Computed values

formula & space group & method & result & experiment \\
\hline
ZnGaAlAs₂S & P3m1, #156 & r2SCAN & theoretical lowest direct bandgap 1.73 eV & - \\
Sc₂Sn₂O₅ & Pc, #7 & r²SCAN+rVV10 & theoretical lowest direct bandgap 1.69 eV & - \\
GeS₂ & Pmc2₁, #26 & r²SCAN+rVV10 & theoretical lowest direct bandgap 1.72 eV & - \\
LiAlH4 & Pban & HSE06 & theoretical lowest direct bandgap 4.12 eV & - \\
BeB2O4 & I-42d & HSE06 & theoretical lowest direct bandgap 9.90 eV & - \\
SrAgTiNbO₆ & I-4, #82 & r2SCAN & theoretical lowest direct bandgap 1.79 eV & - \\
B3O3N & Cm & HSE06 & theoretical lowest direct bandgap 7.28 eV & - \\
FeHfNS₂ & P3m1, #156 & r²SCAN+rVV10 & theoretical lowest direct bandgap 0.35 eV & - \\
La₆Gd₂O₁₁ & P6₃/mmc, #194 & HSE06 & theoretical lowest direct bandgap 0.98 eV & - \\
RuRhInSb4 & P21/c & r²SCAN+rVV10 & theoretical lowest direct bandgap 0.20 eV & - \\
Bi₃S₅ & C2/m, #12 & r²SCAN+rVV10 & theoretical lowest direct bandgap 1.18 eV & - \\
BeAl₂SnN₄ & Pmn2₁, #31 & r²SCAN+rVV10 & theoretical lowest direct bandgap 3.04 eV & - \\
grumiplucite (Bi₂HgS₄) & - & r²SCAN+rVV10 & theoretical lowest direct bandgap 1.29 eV & band gap = 1.41 eV (powder, diffuse reflectance) \\
BiAlSe₂F₄ & P3, #143 & r²SCAN+rVV10 & theoretical lowest direct bandgap 0.65 eV & - \\
Pb₃(AsO₄)₂ & C2/c, #15 & r²SCANh & theoretical lowest direct bandgap 4.69 eV; mass density 7.47 g/cm3; formation energy ΔE_cp relative to the most competing phases -64 meV per atom & Pb3(AsO4)2 (phase not stated): density = 7.8 g/cm³ (given as specific gravity) \\
Ga3S4 & Pnnm & r²SCAN+rVV10 & theoretical lowest direct bandgap 2.28 eV & - \\